Calculated properties

| Crystal | Space group | System | Functional | Remark | Cell volume per atom [Å3/atom] | experiment |
|---|---|---|---|---|---|---|
| trigonal In5AlAs2Sb4 | P3m1, #156 | - | PBEsol | - | 31 | - |
| orthorhombic Cs2AuCl | Cmcm, #63 | - | PET-OMat-S+D3(BJ) (machine-learned potential) | - | 41 | - |
| tetragonal IrRh3 | I4/mmm, #139 | - | HSE06 | - | 14 | - |
| monoclinic FeCdSn2SbAs3 | Cm, #8 | - | PET-OMat-S (machine-learned potential) | not the ground state | 29 | - |
| trigonal ordered CdS0.25Te0.75 | P3m1, #156 | - | PBEsol+U | - | 32 | - |
| tetragonal TaNbPd | P4/nmm, #129 | - | r2SCAN | - | 17 | - |
| tetragonal Cd5Cu | P4/mmm, #123 | - | r²SCAN+D4+SOC | - | 19 | - |
| orthorhombic Mo3Al5 | Fmm2, #42 | - | PBEsol | doubtful: it relaxed to a cell whose proportions differ from the given one's by over 8% | 15 | - |
| rhombohedral RbBiS2 | R3m, #160 | - | PET-OMat-S+D3(BJ) (machine-learned potential) | - | 28 | - |
| orthorhombic Ba2HfOS3 | Immm, #71 | - | HSE06 | - | 24 | - |
| orthorhombic Nb11Ru | Immm, #71 | - | GFN1-xTB (tight binding) | - | 18 | - |
| monoclinic Sn4PbGeS2Te4 | Cm, #8 | - | PBEsol | - | 28 | - |
| tetragonal Cs2TeCl2Br4 | I4/mmm, #139 | - | PET-OMat-S (machine-learned potential) | - | 39 | - |
| hexagonal LiCuSe | P-6m2, #187 | - | PBEsol | - | 17 | - |
| AgIn2PSe2 | I-4m2 | -0.5% biaxial strain in the (001) plane | optPBE-vdW | - | 28 | - |
| PtTe2 | Fd-3m | - | r2SCAN | - | 30 | PtTe2 (P-3m1): volume = 24.43 Å³/atom (diffraction) |